{"compound": "CaScB4", "space_group": "P6/mmm, no. 191", "system": "(11-20)-oriented surface, t_film = 4.8 Å", "method": "LDA", "electronic DOS in a window of about ±0.2 eV centered on the Fermi energy [states/eV per atom]": 0.831}
{"compound": "BaSr5TiO8", "space_group": "Immm, no. 71", "system": "distant dopant pair", "method": "revTPSS", "calculated maximum gap around the Fermi energy [eV]": 3.022, "calculated HOMO-LUMO gap [eV]": 3.022}
{"compound": "A15 V3Pd", "space_group": "Pm-3n", "method": "PBEsol", "volume [A^3/atom]": 13.4, "lab value": "volume 14.07 Å³/atom (diffraction)"}
{"compound": "RhCo5Ni2", "space_group": "Pmmn", "method": "HSE06", "remark": "doubtful: the cells may be in different spin or electronic states, so their differences needn't come from the stated change", "electronic DOS in a window of about ±0.4 eV centered on the Fermi energy [states/eV per atom]": 0.401, "DOS spin polarization near EF [%]": -55.19, "maximum local spin moment [Bohr magnetons]": 2.170}
{"compound": "SrAg2In5", "space_group": "Immm, no. 71", "method": "PBEsol", "remark": "without LO-TO splitting", "top zone-centre optical mode [1/cm]": 164}
{"compound": "Y2NiGe3", "space_group": "P6/mmm, no. 191", "system": "zinc-on-nickel substitution, 1 out of 4", "method": "LDA", "electronic DOS in a window of about ±0.4 eV centered on the Fermi energy [states/eV per atom]": 0.384}
{"compound": "KHg2AlS4", "space_group": "I222, no. 23", "system": "neutral potassium vacancy defect, 32-atom supercell, referenced to the pure elements", "method": "r²SCAN", "defect formation enthalpy ΔHf [eV]": 4.54}
{"compound": "SrPdIn2Ga2", "space_group": "Cmc21, no. 36", "method": "SOGGA11", "volume [A^3/atom]": 24.0}
{"compound": "rock-salt PbSe", "space_group": "Fm-3m", "method": "HISS", "longitudinal wave velocity of the polycrystalline aggregate [km s⁻¹]": 3.445, "transverse sound velocity vt of the polycrystalline aggregate [km s⁻¹]": 1.981, "ΘD (elastic) [K]": 212.9, "lab value": "longitudinal speed of sound 3200 m/s, or 3.2 km/s (300 K, ultrasonic pulse-echo), transverse speed of sound 1760 m/s, or 1.76 km/s (NaCl type), Debye temperature 153 K (rock salt, ceramic, calorimetric, low-temperature heat capacity)"}
{"compound": "HfZrPd4In2", "space_group": "P-6m2", "system": "(11-20) surface, 8.9 Å film", "method": "r²SCAN", "calculated band-gap energy [eV]": 0.00}
{"compound": "Fe6PtPdNi2", "space_group": "P4mm, no. 99", "system": "(110)-oriented surface, t_film = 5.6 Å", "method": "AM05", "magnetic moment per atom [μB/atom]": 1.97}
{"compound": "Mg4PdAu2", "system": "(0001)-oriented film, approximately 15 Å thick, indexed in the unit cell of the ordered structure", "method": "HSE06", "work function Φ [eV]": 3.47}
{"compound": "wurtzite-stannite copper cadmium tin sulphide", "system": "bromine-on-sulfur substitution (site 1 of 3), 1 out of 16", "method": "r²SCAN+D3(BJ)", "net magnetic moment of the simulation cell (spin only) [Bohr magnetons]": 0.926, "maximum local spin moment [Bohr magnetons]": 0.154}
{"compound": "V4Pd", "space_group": "Fmmm, no. 69", "system": "(100)-oriented surface, t_film = 6.1 Å", "method": "r²SCAN", "remark": "doubtful", "electronic DOS in a window of about ±0.2 eV centered on the Fermi energy [states/eV per atom]": 0.660, "DOS spin polarization near EF [%]": 9.32, "maximum local spin moment [Bohr magnetons]": 1.928}
{"compound": "Cs2Cd2SPo2", "space_group": "C2/m", "system": "(010) surface, 7.1 Å film", "method": "HSE06", "EA [eV]": 2.66}
{"compound": "MgCd2O3", "space_group": "Cc, no. 9", "system": "(010)-oriented surface, t_film = 5.2 Å", "method": "LDA", "EA [eV]": 4.53}